First-principles data

CdHg2ZnS3Se in Pm | HSE06 | average distance from Cd to its 4 nearest neighbors: 2.561 angstrom | average distance from Hg to its 4 nearest neighbors: 2.586 angstrom
ScAu2Zn in Fm-3m | r2SCAN+D3(BJ)-ATM+SOC | cell volume per atom: 17.1 A^3/atom
Rb2Mg2AsBi in P4mm | TASK | effective mass of electrons: 0.27 m0
ZrNi2Ge in P63/mmc | HSE06 (remark: doubtful: it includes the strain energy of another functional's geometry) | formation energy: -0.68 eV/atom
Ba6ZrSe5S3 in Fmm2 | RS-DDH | theoretical band gap: 3.37 eV
Ca2MgSi3 in R-3m | PBEsol | ρλ perpendicular to the c-axis: 11.65 10⁻¹⁶ Ω m² | ρλ figure of merit for c-axis transport: 34.63 10⁻¹⁶ Ω m² | Poisson's ratio (Voigt–Reuss–Hill average): 0.238 | longitudinal wave velocity of the polycrystalline aggregate: 6.478 km/s | isotropic aggregate VS: 3.797 km/s | Debye temperature (elastic): 466.8 K
beta-ditantalum nitride | r2SCAN | D(E) averaged from about 0.2 eV below to about 0.2 eV above EF: 0.309 states/eV per atom
GaAl2BSb4 in Amm2 | PET-OMAD-S (machine-learned potential) | Debye temperature (elastic): 274.7 K
Pb6GeSn5 in P3m1 | PET-MAD-S 1.6 (machine-learned potential) | GH: 14.12 GPa | E_VRH: 37.56 GPa | elastic stiffness c11: 56.92 GPa | elastic stiffness c12: 28.13 GPa | elastic stiffness c13: 23.87 GPa | elastic stiffness c33: 66.26 GPa
CsRbThPbS4 in P2/m | r2SCAN | cell volume per atom: 31.3 A^3/atom
PbGeTe3 in P-31m | optB86b-vdW | cell volume per atom: 32.5 A^3/atom
copper indium telluride in R3m | LDA | formation energy: -0.18 eV/atom [experiment: CuInTe2 (I-42d): formation enthalpy = -107.1 kJ/mol]
Ba2Nb2O7 in C2/m, -3% uniaxial strain along [010] | r2SCAN | elastic strain energy: 0.942 meV/atom | uniaxial normal stress (compression negative): -0.466 GPa
famatinite Cu3SbS4 in I-42m | r2SCAN | cell volume per atom: 19.4 A^3/atom [experiment: volume = 19.55 Å³/atom (diffraction)]
In2B2AsP3 in Pm | r2SCAN-L (remark: doubtful: the gap is so narrow that the bands may be inverted) | hole eff. mass (directional harmonic avg.): 0.310 m0
W3N in P6322, on the lattice of Ti3N | r2SCAN | mean nearest-neighbour (NN) spacing: 2.121 angstrom | average of the 2 shortest interatomic distances from the W site: 2.121 angstrom
Ba2HgO2Cl2 in C2/m | M05 | theoretical band gap: 6.20 eV
HfSnS2Te2 in P3m1 | rVV10 | elastic stiffness c33: 35.48 GPa | elastic stiffness c44: 3.33 GPa | Poisson's ratio (Voigt–Reuss–Hill average): 0.351
TaPt in Cmcm, -3% biaxial strain in the (010) plane | EAM (force field) (remark: without LO-TO splitting) | highest optical phonon frequency at Γ: 152 cm⁻¹
Ga2Se2Te in R3m, on the lattice of Sb2Se2Te | LDA | D(E) averaged from about 0.2 eV below to about 0.2 eV above EF: 0.528 states/eV per atom
NaAgCdSnS4 in I-4 | PBEsol (remark: doubtful) | mean electronic dielectric constant ε∞: 6.329 | static refractive index n(0) averaged over directions: 2.516
ordered Ga0.25Al0.75N in C2/m, -3% biaxial strain in the (001) plane | r2SCAN (remark: doubtful: two programs disagree under PBEsol) | directionally averaged lattice thermal conductivity κL at 300 K: 33.71 W/mK
LaScNi2Sn2 in P-3m1 | SCAN | D(E) averaged from about 0.2 eV below to about 0.2 eV above EF: 0.405 states/eV per atom
SnGeMnTe4 in Cm | r2SCAN | calculated density: 6.079 g/cc | mean nearest-neighbour (NN) spacing: 2.807 angstrom | a-axis lattice constant: 15.27 angstrom | b lattice parameter: 4.061 angstrom | c lattice constant: 7.372 angstrom | ∠(a, c) of the conventional cell: 115.2 degrees
Ti2Pt2TlSb in I-42d | LDA | hole eff. mass (directional harmonic avg.): 0.723 m0
Y2Ni2Te in P-6m2, +1% biaxial strain in the (0001) plane | v2-sregTM | theoretical band gap: 0.00 eV
MgCdSeS in Pmm2, -0.75% biaxial strain in the (001) plane | HSE06 | theoretical band gap: 1.63 eV
SrOs2O6 in P-31m | LDA | cell volume per atom: 13.3 A^3/atom
Li2TlAlSe4 in I-4 | PBEsol | formation energy: -0.83 eV/atom
WVC2 in P31m | HSE06 | cell volume per atom: 10.3 A^3/atom
RhAuSn2 in P-3m1 | HSE06 | D(E) averaged from about 0.2 eV below to about 0.2 eV above EF: 0.347 states/eV per atom
CaSc2SnO6 in R3 | r2SCAN0+SOC | theoretical band gap: 6.41 eV